Calculated properties

* Fe₃Pt₄Ni intermetallic (space group Pmma), Cu incorporated on the Fe sublattice (Cu_Fe) (site 2 of 3), on 1 of 12 sublattice sites: DFT-r2SCAN (remark: doubtful: the cells may differ in a second way, such as a distortion that only some of them made, so their differences needn't come from the stated change) substitution energy 0.16 eV
* Zn₂InPN₄ (space group Pmn2₁), Zr incorporated on the In sublattice (Zr_In), on 1 of 4 sublattice sites: MACE-MPA-0 (machine-learned potential) substitution energy -2.81 eV
* chromium manganese ruthenium antimonide (CrMnRuSb) (space group F4̄3m): DFT-PBEsol (remark: doubtful) density of states within about 0.2 eV of the Fermi level 0.446 states/eV per atom, mean Fermi velocity 2.001 10⁵ m/s, spin polarisation near the Fermi level 97.68 %, shear modulus (Hill average) 86.69 GPa, Young's modulus (Hill average) 225.1 GPa, elastic constant C11 261.8 GPa
* YAl intermetallic (space group Cmcm): r²SCAN-L density of states within about 0.2 eV of the Fermi level 1.121 states/eV per atom, mean Fermi velocity 2.770 10⁵ m/s
* SrIn₅ intermetallic (space group F4̄3m), neutral interstitial In (Inᵢ), 24-atom host supercell: DFT-r2SCAN largest shift of a host atom 1.969 Å
* vanadium platinum selenide (VPtSe₄), P incorporated on the Se sublattice (P_Se) (site 3 of 4) in a sheet, 6.25% P-doped: DFT-r2SCAN calculated widest gap near the Fermi level 0.598 eV, calculated gap between filled and empty levels 0.598 eV
* LaZnSi (space group P63/mmc): DFT-r2SCAN energy of formation -0.73 eV/atom
* titanium tantalum boride (TiTaB₃) (space group Cmcm), (001) face, 6.1 Å thin film: HSE03 calculated band gap 0.00 eV
* yttrium silver silicide (YAg₂Si₂) (space group I4/mmm), Ca incorporated on the Y sublattice (Ca_Y), on 1 of 5 sublattice sites: MS1 density of states within about 0.4 eV of the Fermi level 0.222 states/eV per atom
* H2CoO2 (space group P-3m1): DFT-r2SCAN density of states within about 0.2 eV of the Fermi level 1.023 states/eV per atom, spin polarisation near the Fermi level -100 %, largest spin moment on one atom 2.705 μB
* yttrium manganese ruthenium carbide (YMnRuC₂) (space group I4̄m2), neutral missing Mn atom (V_Mn), 25-atom host supercell: DFT-HSE06 density of states within about 0.4 eV of the Fermi level 0.327 states/eV per atom, spin polarisation near the Fermi level 18.01 %, net spin moment of the cell 5.576 μB, largest spin moment on one atom 2.066 μB
* Ag₄Sn intermetallic (space group I4/m), (110) face, 9.2 Å thin film: HISS (remark: doubtful: it includes the strain energy of another functional's geometry) surface energy 0.89 J/m2
* HRhS₂, P incorporated on the S sublattice (P_S) (4-fold site) in a sheet, on 1 of 16 sublattice sites: DFT (LDA) (remark: doubtful) work function 5.54 eV
* AgSe₂NbO₇ (space group Cmcm), Te incorporated on the Se sublattice (Te_Se), on 1 of 8 sublattice sites: vdW-DF-cx (remark: doubtful: it includes the strain energy of another functional's geometry) substitution energy -0.86 eV
* RbYS2 (space group R-3m), Cs substituting for Rb, 1 in 7: HSE06@PBE calculated widest gap near the Fermi level 3.356 eV, calculated gap between filled and empty levels 3.356 eV; vs measured: RbYS2 (R-3m): band gap = 4.04 eV (doped, band edge in photoluminescence excitation)
* Ta₃Mo₅ intermetallic (space group I4mm), (100) face, 11.2 Å thin film: BEEF-vdW density of states within about 0.2 eV of the Fermi level 0.730 states/eV per atom